1. Zr5Ge3 (P63/mcm): mBEEF computed band gap 0.0 eV; vs measured: band gap = 0 eV (metallic, no gap)
2. PbCdS2 (P3m1): mBJ computed band gap 2.2 eV
3. 1T-zirconium ditelluride (P-3m1): HSE06 computed band gap 0.0 eV
4. ordered CrSeCl0.5I0.5 (Pmm2): GW (G0W0@r²SCAN) computed band gap 1.5 eV
5. PtP (R-3m), -3% biaxial strain in the (0001) plane: SCAN computed band gap 0.0 eV
6. scheelite-type yttrium orthovanadate, biaxially strained by +1.2% in the (100) plane: HSE06 computed band gap 4.5 eV; vs measured: unstrained YVO4 (I41/amd): band gap = 3.5 eV
7. TiZrO4 (C2/m), +3% uniaxial strain along [001]: HSE06 computed band gap 4.7 eV; vs measured: unstrained TiZrO4 (alloy, Pbcn): band gap = 3.65 eV (diffuse reflectance at room temperature)
8. Pb3CdSe4 (Amm2): B1WC computed band gap 1.0 eV
9. AmI2 (americium(II) iodide) (P21/c): PBEsol (remark: doubtful) computed band gap 0.6 eV
10. Gd9ZnGa2 (Cmmm): HISS computed band gap 0.0 eV
11. Nb2Co3Cu (R-3m), +2% biaxial strain in the (10-10) plane, other dimensions held: revTPSS computed band gap 0.0 eV
12. PbCdF4 (P4/mmm), 10 GPa: HSE06 computed band gap 4.5 eV
13. hexagonal gadox, biaxially strained by +1.5% in the (11-20) plane: PBEsol computed band gap 1.9 eV; vs measured: unstrained Gd2O2S (P-3m1): optical gap = 4.6 eV (roughly, at an unstated temperature)
14. C4H5ClN2O4 (P21/c), at 3 GPa: revPBE0 computed band gap 5.6 eV
15. H2VO3 (C2/c), spins alternating (001) planes: HSE06+D3(BJ) computed band gap 3.3 eV
16. Co3Ni5 (P4/mmm), in the Co3Cu5 lattice: PBEsol+DMFT computed band gap 0.0 eV
17. SrMnZnAs (P4/nmm), on the lattice of SrMnZnP: HISS computed band gap 0.0 eV
18. AlGaS2Se (Cmc21), biaxially strained by +1.6% in the (010) plane: r²SCAN+D3(BJ) computed band gap 2.5 eV
19. C2H18CdN2O12S2 (P-1), biaxially strained by +0.8% in the (001) plane: rVV10 computed band gap 4.3 eV
20. Tl2LiTiCl6 (P-3m1): TASK computed band gap 0.6 eV
21. TiAu4 (I4/m), +0.5% [100] uniaxial strain: HSE06 computed band gap 0.0 eV
22. BaCr2O5 (Pmmn): PBEsol computed band gap 0.2 eV
23. ordered RbO4I0.5Br0.5 (I-4m2): r2SCAN computed band gap 3.2 eV
24. TiCrP (P-62m), biaxially strained by +1.6% in the (0001) plane: HSEsol computed band gap 0.0 eV